Computed values

PBEsol gives ScN (space group #194) (input structure in space group P63/mmc) an average volume per atom of 11.2 Å³/atom. In experiments on ScN (Fm-3m), the volume is 10.94 Å³/atom (diffraction).